With MACE-MPA-0 (machine-learned potential), we obtain for tetragonal lead scandium tantalate in P4/mmm, #123 a volume of 13.9 Å³ per atom. With PET-OMat-S (machine-learned potential), we obtain for HgZnAl6 in P4/mmm a volume of 17.5 Å³ per atom. With DFT (LDA), we obtain for trigonal HgSeTeZn in P3m1, #156 (on the lattice of HgZnSTe) a calculated band gap of 0.00 eV. With LAK, we obtain for hexagonal AuMg$_3$ in P6$_3$/mmc, #194 (on the lattice of Mg3Ir) (remark: doubtful) a density of states within about 0.2 eV of the Fermi level of 0.269 states/eV per atom. With DFT-PBEsol, we obtain for Pd3In4 in I4/mmm (on the lattice of Ag3In4) a density of states within about 0.2 eV of the Fermi level of 0.510 states/eV per atom. Calculations on tetragonal Hf$_2$Se$_8$TiZr in I$\bar{4}$2m, #121 with SevenNet-l3i5+D3(BJ) (machine-learned potential) yield a formation energy of -1.04 eV per atom. With DFT (LDA), we obtain for tetragonal FeMnNi$_6$ in P4/mmm, #123 a net magnetic moment of 1.21 μB per atom. Calculations on cubic FeO$_6$Sr$_2$Zr in Fm$\bar{3}$m, #225 (+1.6% uniaxial strain along [110], other dimensions held) with DFT-PBEsol yield a density of states within about 0.2 eV of the Fermi level of 0.367 states/eV per atom, a spin polarisation near the Fermi level of -99.94 % and a largest spin moment on one atom of 1.691 μB. With PET-MAD-S 1.6 (machine-learned potential), we obtain for trigonal CuIn in P3m1, #156 (remark: doubtful: it relaxed to a cell whose proportions differ from the given one's by over 8%) a volume of 18.3 Å³ per atom. With SevenNet-0 (machine-learned potential), we obtain for trigonal OSn$_6$ in P$\bar{3}$1m, #162 a volume of 23.4 Å³ per atom. Calculations on monoclinic Al$_3$As$_4$In$_2$N in Cm, #8 with DFT-r2SCAN (remark: doubtful: the gap is so narrow that the bands may be inverted) yield a mean electron effective mass of 0.08 electron masses. When ZnTe (P63mc) is measured, the band gap is 2.3 eV (nanostructure, micro-photoluminescence of single nanowires at room temperature). With DFT-PBEsol, we obtain for wurtzite ZnTe in P63mc a calculated smallest direct gap of 1.266 eV. With RPBE, we obtain for Mo2SbS2 in P21/m (-3% biaxial strain in the (001) plane, other dimensions held) a calculated band gap of 0.00 eV. Experimentally, unstrained NiGe (Pnma) has a volume of 13.40 Å³/atom (diffraction). Calculations on orthorhombic NiGe in Pnma (-1.5% uniaxial strain along [100]) with DFT-PBE yield a volume of 13.6 Å³ per atom. Calculations on β-lead fluoride with DFT-PBEsol (remark: doubtful) yield a hole mass (harmonic mean over directions) of 4.591 m_e. As measured, MoSSe (Janus 1H monolayer, P3m1) has an optical gap of 1.75 eV (monolayer, 77 K, photoluminescence). With PBE+D3(BJ), we obtain for hexagonal MoSSe in P$\bar{6}$m2, #187 (+0.5% uniaxial strain along [0001]) a calculated band gap of 0.68 eV. With PBE+D4, we obtain for MgZnO2 in P-4m2 (-1% biaxial strain in the (001) plane) a volume of 12.2 Å³ per atom. With PET-OMAD-S (machine-learned potential), we obtain for tetragonal H$_4$Pt in I4$_1$md, #109 (-1% biaxial strain in the (001) plane) a lowest optical phonon at the zone centre (negative if imaginary) of 112.2 cm⁻¹. Calculations on cubic AlCu in Pm$\bar{3}$m, #221 (on the lattice of TiCu) with DFT-PBE yield a density of states within about 0.2 eV of the Fermi level of 0.366 states/eV per atom and a mean Fermi velocity of 9.172 10⁵ m/s. Measurements on unstrained Ba2O3Pd (Immm) find a volume of 17.39 Å³/atom (diffraction). Calculations on orthorhombic Ba$_2$O$_3$Pd in Immm, #71 (-1.5% biaxial strain in the (001) plane) with DFT-r2SCAN yield a volume of 17.1 Å³ per atom. Calculations on HfSiC2 in P3m1 with DFT-PBEsol yield a volume of 13.0 Å³ per atom. With PBE+D3(BJ), we obtain for SbInSe2Te in R3m a formation energy of -0.29 eV per atom. With GFN1-xTB (tight binding), we obtain for NbWSSe3 in P3m1 (remark: without LO-TO splitting) a highest zone-center phonon frequency of 402 cm⁻¹. Calculations on MnP-type VAs in Pnma with DFT-PBEsol yield a density of states within about 0.2 eV of the Fermi level of 0.564 states/eV per atom.